Calculations on NiSi3P4 (I-42m, tetragonal) (biaxially strained by +2% in the (001) plane) with r²SCAN yield a volume of 17.6 Å³/atom. Measurements on unstrained NiSi3P4 (I-42m) find a volume of 17.22 Å³/atom (diffraction).
With RPBE, we obtain for ordered Sn0.5Ge0.25Si0.25 (P-4m2, tetragonal) (ε_[001] = +1%, uniaxial) a volume of 29.8 Å³/atom.